Calculated properties

## CdS in P6$_3$mc, No. 186, at the lattice parameters of CdSe
BLYP results
bulk modulus: 23 GPa
measured: unstrained CdS (greenockite, P63mc): bulk modulus = 62.7 GPa (single crystal, 298 K, adiabatic)

## AlGa$_3$P$_3$As in R3m, No. 160, biaxially strained by -4.5% in the (11-20) plane
DFT-PBEsol results
volume: 20 Å³ per atom

## α-quartz GeO$_2$ in P3$_1$21, No. 152, -0.75% strain applied along the [11-20] axis
rigid-ion Morse (force field) results
energy relative to the unstrained cell: 0.117 meV/atom
uniaxial stress, positive in tension: -0.305 GPa

## alpha-GaLiO$_2$ in R-3m, No. 166
PBE0@PBE results
theoretical band gap: 6.5 eV
measured: GaLiO2 (Pna21): band gap = 5.6 eV (powder, optical band gap)

## MnTiCa$_2$O$_6$ in P4/mmm, No. 123
DFT (r2SCAN) results
remark: not the ground state
largest spin moment on one atom: 2.668 μB

## W$_3$Nb$_2$S$_5$Se$_5$ in Cm, No. 8
PBE+D3(BJ) results
mean distance from the Nb site to its 6 nearest neighbours: 2.500 Å

## AlCo$_2$VO$_6$ in R3, No. 146
DFT-PBE results
remark: doubtful
formation energy: -1.8 eV per atom

## Hf$_2$Li$_6$O$_7$ in C2/c, No. 15, -2.4% strain applied along the [100] axis
DFT-PBE results
volume: 10 Å³ per atom

## NiAs-type TiS
vdW-DF-C09 results
volume: 15 Å³ per atom
measured: volume = 15.18 Å³/atom (diffraction)

## MoW$_2$Si$_6$ in Fmmm, No. 69
PBE+rVV10L results
remark: doubtful
density of states within about 0.2 eV of the Fermi level: 0.083 states/eV per atom

## SrMgO$_4$ in I422, No. 97
DFT-PBEsol results
remark: without LO-TO splitting
highest zone-center phonon frequency: 886 cm⁻¹

## Ta2N in P-31m
PW91 results
density of states within about 0.2 eV of the Fermi level: 0.341 states/eV per atom

## Ir$_5$Y in P6/mmm, No. 191
DFT-PBEsol results
formation energy: -0.2 eV per atom

## MnS in P6$_3$/mmc, No. 194
HSEsol results
largest spin moment on one atom: 4.097 μB
measured: MnS (α, Fm-3m): ordered moment = 5 μB (for Mn, low temperature, neutron diffraction)

## Pb$_2$ScSbO$_6$ in Imm2, No. 44, biaxially strained by -0.8% in the (100) plane
DFT-PBE results
mean electron effective mass: 0.36 electron masses

## 4H-SiC in P63mc, -4.5% biaxial strain in the (0001) plane
Vashishta (force field) results
volume: 10 Å³ per atom
measured: unstrained SiC (R3m): volume = 10.33 Å³/atom (diffraction)

## AgK$_5$Te$_3$ in P-62m, No. 189
SevenNet-l3i5 (machine-learned potential) results
shear modulus (Hill average): 3.48 GPa
Young's modulus (Hill average): 8.97 GPa
elastic constant C11: 17.97 GPa
elastic constant C12: 10.14 GPa
elastic constant C13: 0.39 GPa
elastic constant C33: 11.67 GPa

## NiSe$_2$ in Pa-3, No. 205
MACE-MPA-0 (machine-learned potential) results
volume: 17 Å³ per atom
measured: volume = 17.65 Å³/atom (diffraction)

## AlIn$_2$YO$_6$ in R3, No. 146, +1.6% strain applied along the [0001] axis
SCAN results
theoretical smallest direct gap: 2.987 eV

## CuCl$_2$, nanosheet, uniaxial strain ε$_{yy}$ = -1.5%, y in-plane and ⊥ shortest lattice vector
PBEsol+U results
remark: doubtful: it relaxed to a cell whose proportions differ from the given one's by over 8%
net magnetic moment: 0.3 μB per atom

## VLaO$_3$ in Pm-3m, No. 221
DFT-PBEsol results
density of states within about 0.2 eV of the Fermi level: 0.544 states/eV per atom
spin polarisation near the Fermi level: 22.95 %
largest spin moment on one atom: 0.389 μB
measured: VLaO3 (phase not stated): ordered moment = 1.31 μB (for V, 4.2 K)

## Mg$_2$BaP$_2$ in P-3m1, No. 164
DFT-PBE results
elastic constant C33: 102.3 GPa
elastic constant C44: 42.43 GPa
Poisson's ratio (Hill average): 0.204
longitudinal speed of sound in a polycrystal: 5.603 km/s
transverse speed of sound in a polycrystal: 3.417 km/s
elastic Debye temperature: 382.2 K

## spinel Cr$_2$CdS$_4$ in Fd-3m, No. 227, biaxially strained by +0.5% in the (001) plane
DFT (r2SCAN) results
remark: without LO-TO splitting
highest zone-center phonon frequency: 385 cm⁻¹
measured: unstrained Cr2CdS4 (cubic spinel, Fd-3m): highest zone-centre phonon = 396 cm⁻¹ (single crystal, Raman scattering)

## nitratine (NaNO3) in R-3c, -1.2% biaxial strain in the (0001) plane
DFT-PBEsol results
volume: 12 Å³ per atom
measured: unstrained NaNO3 (R-3c): volume = 12.50 Å³/atom (diffraction)